Simulation summary

Compound; Space group; System; measured; Functional; Volume per atom [Å³ per atom]
Al3Zr2Hf2; P6/mmm, #191; +1% biaxial strain in the (0001) plane; -; N12; 19.5
CdNa2GeSe3Te; Cm, #8; -; -; SOGGA; 27.3
NaNCO; R-3, #148; -; -; r2SCAN+D3(BJ); 17.1
CdGeTe; P3m1, #156; -; -; rVV10; 28.3
C3Si; Pmma; +3% biaxial strain in the (001) plane; -; DFT-PBEsol; 8.3
C5FeO5; C2/c; -; volume 16.01 Å³/atom (diffraction); PET-OMat-S+D3(BJ) (machine-learned potential); 15.8
Nb3Ru5Ni4; Pmmm; -3% biaxial strain in the (100) plane; -; DFT-HSE06; 12.8
RbScHf2O6; P4/mmm; -; -; DFT-r2SCAN; 14.8